First-principles data

Calculations on Zr6CN5 [C2/m, No. 12] with PBE yield a unit-cell parameter a of 10.33 Å, a unit cell dimension b of 4.620 Å, a length of lattice vector c of 6.534 Å, a ρ_calc of 7.066 g/cm³, a mean nearest-neighbor separation of 2.296 Å and a lattice parameter β (conventional cell) of 108.4 degrees.
With PBE, we obtain for MgCaH4 [P21/m, No. 11] a unit-cell parameter a of 5.863 Å, a unit cell dimension b of 3.652 Å and a length of lattice vector c of 6.110 Å.
Calculations on HfSiC2 [Cm, No. 8] with PBEsol yield a unit-cell parameter a of 21.54 Å, a unit cell dimension b of 3.286 Å, a length of lattice vector c of 5.966 Å, a ρ_calc of 7.534 g/cm³, a mean nearest-neighbor separation of 1.959 Å and a lattice parameter β (conventional cell) of 105.6 degrees.
With r2SCAN, we obtain for a cobalt-for-osmium substitution in OsCaSrH6 [F-43m, No. 216] (1 in 4) a unit-cell parameter a of 7.386 Å, an average distance from the dopant site to its 6 nearest neighbors of 1.603 Å and a change in average atomic volume of -1.968 %.
Calculations on TaAsCl [R3m, No. 160] with PBE+D3(BJ) yield a unit-cell parameter a of 3.104 Å, a length of lattice vector c of 20.82 Å, a ρ_calc of 8.357 g/cm³, a mean nearest-neighbor separation of 2.581 Å and an average spacing between adjacent layers of 6.940 Å.
Calculations on ordered Sn0.5Si0.5C [R3m, No. 160] with PBE yield a unit-cell parameter a of 3.348 Å, a length of lattice vector c of 16.51 Å, a ρ_calc of 5.307 g/cm³, a mean nearest-neighbor separation of 1.962 Å and a mean interatomic distance between silicon and its 4 nearest neighbouring atoms of 1.976 Å.
Calculations on Bi substituting for Se in SnSSe [P3m1] (under -1.2% of biaxial strain in the (0001) plane, 1 in 9) with PBE+D3(BJ) yield a unit-cell parameter a of 3.710 Å, a length of lattice vector c of 5.991 Å, an average distance from the dopant site to its 3 nearest neighbors of 3.023 Å and a change in average atomic volume of 0.582 %.
With PBEsol, we obtain for β-Ag2Te a unit-cell parameter a of 7.831 Å, a unit cell dimension b of 4.405 Å, a length of lattice vector c of 8.985 Å, a ρ_calc of 8.710 g/cm³, a mean nearest-neighbor separation of 2.823 Å and a lattice parameter β (conventional cell) of 122.4 degrees. Experimentally, it has a = 8.162, b = 4.467, c = 8.973 Å (monoclinic beta phase, P21/c setting, on the paper's own axes) and a density of 8.405 g/cm³ (hessite, III, monoclinic, 298 K, X-ray density).
With PBE, we obtain for SnZnN2 [Pca21, No. 29] a unit-cell parameter a of 5.900 Å, a unit cell dimension b of 6.870 Å, a length of lattice vector c of 5.552 Å, a ρ_calc of 6.260 g/cm³, a mean nearest-neighbor separation of 2.049 Å and a separation of the closest pair of atoms of 2.020 Å.
Calculations on Al substituting for Si (site 1 of 2) in GeSi3O8 [Immm] (1 in 9) with PBEsol yield a unit-cell parameter a of 5.485 Å, a unit cell dimension b of 6.018 Å, a length of lattice vector c of 6.029 Å, an average distance from the dopant site to its 6 nearest neighbors of 1.865 Å and a change in average atomic volume of 1.179 %.
Calculations on Ga2Ag2ZrSr [Imm2, No. 44] with PBE yield a unit-cell parameter a of 4.297 Å, a unit cell dimension b of 8.297 Å, a length of lattice vector c of 7.470 Å, a ρ_calc of 6.659 g/cm³, a mean nearest-neighbor separation of 2.772 Å and a separation of the closest pair of atoms of 2.651 Å.
Calculations on a chlorine-for-tellurium substitution (site 3 of 5) in Sn2Sb2Te5 [Cm, No. 8] (1 in 20) with r2SCAN yield a unit-cell parameter a of 13.95 Å, a unit cell dimension b of 6.273 Å, a length of lattice vector c of 9.875 Å, an average distance from the dopant site to its 5 nearest neighbors of 3.186 Å and a change in average atomic volume of 0.122 %.
Calculations on AlNb3C2 [P63/mmc, No. 194] with PBEsol yield a unit-cell parameter a of 3.097 Å and a length of lattice vector c of 19.05 Å.
With PBE, we obtain for ordered Mg0.2Cd0.2Zn0.6Se [R3m, No. 160] a unit-cell parameter a of 4.155 Å and a length of lattice vector c of 51.13 Å.
With PBEsol, we obtain for HfMgCaGe2 [Cmmm, No. 65] a unit-cell parameter a of 9.766 Å, a unit cell dimension b of 10.27 Å, a length of lattice vector c of 4.025 Å, a ρ_calc of 6.386 g/cm³, a mean nearest-neighbor separation of 2.705 Å and a mean interatomic distance between hafnium and its 6 nearest neighbouring atoms of 2.851 Å.
Calculations on AlGa2As3 [P21, No. 4] with r2SCAN yield a unit-cell parameter a of 3.999 Å, a unit cell dimension b of 6.589 Å and a length of lattice vector c of 10.57 Å.
With PBEsol, we obtain for Al2ScLaO6 [Imm2, No. 44] a unit-cell parameter a of 5.298 Å, a unit cell dimension b of 7.403 Å, a length of lattice vector c of 5.218 Å, a ρ_calc of 5.417 g/cm³, a mean nearest-neighbor separation of 1.959 Å and a separation of the closest pair of atoms of 1.874 Å.
With PBE+D3(BJ), we obtain for ordered WS1.5Se0.5 [P-6m2, No. 187] a unit-cell parameter a of 3.184 Å and a length of lattice vector c of 24.59 Å.
With PBEsol, we obtain for a selenium-for-phosphorus substitution (4-fold site) in Ti2FeP2Cl2 [P1, No. 1] (1 in 8) a unit-cell parameter a of 3.373 Å, a unit cell dimension b of 5.969 Å, a length of lattice vector c of 6.521 Å and an average distance from the dopant site to its 4 nearest neighbors of 2.484 Å.
With PBEsol, we obtain for SnSi2Ge3 [P3m1, No. 156] a unit-cell parameter a of 4.065 Å, a length of lattice vector c of 9.962 Å, a ρ_calc of 4.576 g/cm³, a mean nearest-neighbor separation of 2.441 Å and a d_min (non-H atoms only) of 2.407 Å.
With PBE, we obtain for a lutetium-for-strontium substitution in Cu2SrO2 [Fddd, No. 70] (1 in 6) a unit-cell parameter a of 7.960 Å, a unit cell dimension b of 7.888 Å, a length of lattice vector c of 9.656 Å, an average distance from the dopant site to its 6 nearest neighbors of 2.305 Å and a change in average atomic volume of -0.313 %.
With r2SCAN, we obtain for a carbon-for-arsenic substitution (site 2 of 2) in Ga3As2Sb [P3m1, No. 156] (5.56% C) a unit-cell parameter a of 4.074 Å, a length of lattice vector c of 10.08 Å, an average distance from the dopant site to its 4 nearest neighbors of 2.070 Å and a change in average atomic volume of -2.487 %.
Calculations on WNbCSi [Pmm2, No. 25] with PBEsol yield a unit-cell parameter a of 2.843 Å, a unit cell dimension b of 2.863 Å and a length of lattice vector c of 6.571 Å.
Calculations on Mo3TaN4 [P-3m1, No. 164] with PBE yield a unit-cell parameter a of 2.875 Å and a length of lattice vector c of 11.52 Å.
With PBEsol, we obtain for Ga3InAl2Sb6 [P31m, No. 157] a unit-cell parameter a of 7.570 Å and a length of lattice vector c of 7.190 Å.
With PBE, we obtain for ordered AlAs0.5P0.5 [P-4m2, No. 115] a unit-cell parameter a of 3.975 Å and a length of lattice vector c of 5.605 Å.
Calculations on a bismuth-for-tin substitution in ordered Sn0.5Si0.5O2 [Cmmm, No. 65] (1 in 4) with r2SCAN yield a unit-cell parameter a of 6.323 Å, a unit cell dimension b of 6.505 Å, a length of lattice vector c of 2.990 Å, an average distance from the dopant site to its 6 nearest neighbors of 2.163 Å and a change in average atomic volume of 3.717 %.
With r2SCAN, we obtain for Cd5SSe4 [Imm2] a unit-cell parameter a of 4.301 Å, a unit cell dimension b of 21.52 Å and a length of lattice vector c of 6.077 Å.
Calculations on thortveitite-type In2Ge2O7 [C2/m] with PBEsol yield a unit-cell parameter a of 6.658 Å, a unit cell dimension b of 8.869 Å, a length of lattice vector c of 4.961 Å, a ρ_calc of 5.645 g/cm³, a mean nearest-neighbor separation of 1.823 Å and a lattice parameter β (conventional cell) of 102.1 degrees. As measured, it has a = 6.647, b = 8.773, c = 4.918 Å (300 K, X-ray diffraction, on the paper's own axes).
Calculations on a fluorine-for-oxygen substitution (site 1 of 4) in ordered Mg0.25Zn0.75O [Cm, No. 8] (under -2.4% of biaxial strain in the (11-20) plane, 1 in 16) with PBEsol yield a unit-cell parameter a of 5.488 Å, a unit cell dimension b of 3.384 Å, a length of lattice vector c of 10.10 Å, an average distance from the dopant site to its 4 nearest neighbors of 2.127 Å and a change in average atomic volume of 1.393 %.
Calculations on As substituting for Se (site 1 of 2) in Mo2S2SeTe [P3m1] (1 in 6) with rVV10 yield a unit-cell parameter a of 3.338 Å, a length of lattice vector c of 25.99 Å, an average distance from the dopant site to its 3 nearest neighbors of 2.585 Å and a change in average atomic volume of -0.661 %.
With r2SCAN, we obtain for Bi substituting for Mo in MoRe3S4Te4 [R3m] (1 in 4) a unit-cell parameter a of 7.142 Å, a length of lattice vector c of 18.55 Å, an average distance from the dopant site to its 3 nearest neighbors of 2.777 Å and a change in average atomic volume of 3.998 %.